With DFT-r2SCAN, we obtain for tetragonal Ni2FeSi (P4/mmm) a largest on-site spin moment (sphere-integrated) of 2.67 μ_B.
Calculations on triclinic WBr3Cl (P-1) with r2SCAN+U+rVV10 yield a largest on-site spin moment (sphere-integrated) of 1.37 μ_B.
With r2SCAN+U, we obtain for triclinic Na2Ni(SeO4)2·2H2O (P-1) a largest on-site spin moment (sphere-integrated) of 1.72 μ_B.
With DFT-r2SCAN, we obtain for KLiPaS3 (Cmcm) a largest on-site spin moment (sphere-integrated) of 0.94 μ_B and an energy difference E_non-AM − EAM between the most stable non-altermagnetic and altermagnetic orders of -1.3 meV per magnetic atom.
With r2SCAN+U, we obtain for orthorhombic Sr4Fe4O11 (Cmmm) a largest on-site spin moment (sphere-integrated) of 3.84 μ_B and an energy difference E_non-AM − EAM between the most stable non-altermagnetic and altermagnetic orders of -19 meV per magnetic atom. When it is measured, the ordered moment is 3.55 μB (for Fe, the largest, as the other Fe site stays paramagnetic).
Calculations on orthorhombic Sr2MnTiO5 (Ima2) with r2SCAN+U yield a largest on-site spin moment (sphere-integrated) of 3.93 μ_B and an energy difference E_non-AM − EAM between the most stable non-altermagnetic and altermagnetic orders of -2.6 meV per magnetic atom.
With r2SCAN+U, we obtain for monoclinic Mn5Si2O10 (P2_1/c) a largest on-site spin moment (sphere-integrated) of 4.19 μ_B, an average spin splitting within 1 eV below the valence band maximum of 0.020 eV and an average spin splitting in the lowest 1 eV of unoccupied states of 0.006 eV.
With DFT-r2SCAN, we obtain for rhombohedral Na3MnRh3S8 (R-3m) a largest on-site spin moment (sphere-integrated) of 3.12 μ_B.
Calculations on triclinic Fr4CoO3 (P-1) with r2SCAN+U+rVV10 yield a largest on-site spin moment (sphere-integrated) of 2.34 μ_B.
With DFT-r2SCAN, we obtain for Mn5Si3 (Cmmm) a largest on-site spin moment (sphere-integrated) of 2.92 μ_B. In the lab, Mn5Si3 (P63/mcm) shows an ordered moment of 2.3 μB (for Mn, the largest of the sites' moments).
Calculations on triclinic La6CoCl10 (P-1) with r2SCAN+rVV10 yield a largest on-site spin moment (sphere-integrated) of 0.49 μ_B.
With DFT-r2SCAN, we obtain for tetragonal Y2FeAgC (P4/mmm) a largest on-site spin moment (sphere-integrated) of 2.03 μ_B.
With r2SCAN+U, we obtain for monoclinic SrCrF5 (C2/c) a largest on-site spin moment (sphere-integrated) of 2.37 μ_B, an average spin splitting within 1 eV below the valence band maximum of 0.010 eV, an average spin splitting in the lowest 1 eV of unoccupied states of 0.002 eV and an energy difference E_non-AM − EAM between the most stable non-altermagnetic and altermagnetic orders of 0.0 meV per magnetic atom.
With r2SCAN+U+rVV10, we obtain for In4CrCl6 (P4/mnc) a largest on-site spin moment (sphere-integrated) of 3.44 μ_B, an average spin splitting within 1 eV below the valence band maximum of 0.014 eV, an average spin splitting in the lowest 1 eV of unoccupied states of 0.001 eV and an energy difference E_non-AM − EAM between the most stable non-altermagnetic and altermagnetic orders of -0.1 meV per magnetic atom.
With DFT-r2SCAN, we obtain for GdMoO4Cl (C2/m) a largest on-site spin moment (sphere-integrated) of 6.88 μ_B.
Calculations on hexagonal Cr3Fe3SiAs2 (P-62m) with DFT-r2SCAN yield a largest on-site spin moment (sphere-integrated) of 2.88 μ_B.
With r2SCAN+U, we obtain for tetragonal TaMo2O6 (P4_2nm) a largest on-site spin moment (sphere-integrated) of 1.69 μ_B, an average spin splitting within 1 eV below the valence band maximum of 0.077 eV, an average spin splitting in the lowest 1 eV of unoccupied states of 0.059 eV and an energy difference E_non-AM − EAM between the most stable non-altermagnetic and altermagnetic orders of 1.9 meV per magnetic atom.
With r2SCAN+rVV10, we obtain for monoclinic KGdGeSe4 (P2_1) a largest on-site spin moment (sphere-integrated) of 7.00 μ_B, an average spin splitting within 1 eV below the valence band maximum of 0.009 eV, an average spin splitting in the lowest 1 eV of unoccupied states of 0.006 eV and an energy difference E_non-AM − EAM between the most stable non-altermagnetic and altermagnetic orders of 0.0 meV per magnetic atom.
Calculations on tetragonal FeRuS2 (P-4m2) with r2SCAN+rVV10 yield a largest on-site spin moment (sphere-integrated) of 2.43 μ_B.
Calculations on Ta2NiS4 (P-3m1) with r2SCAN+rVV10 yield a largest on-site spin moment (sphere-integrated) of 0.88 μ_B.
Calculations on monoclinic MnMoSe4 (Cm) with r2SCAN+rVV10 yield a largest on-site spin moment (sphere-integrated) of 2.92 μ_B.
Calculations on NaAcCoO4 (P21/m) with r2SCAN+U yield a largest on-site spin moment (sphere-integrated) of 2.95 μ_B.
Calculations on Ta4FeGe (P4/mcc) with DFT-r2SCAN yield a largest on-site spin moment (sphere-integrated) of 1.46 μ_B.
With r2SCAN+rVV10, we obtain for tetragonal FrCmSe4 (P4/nbm) a largest on-site spin moment (sphere-integrated) of 6.80 μ_B.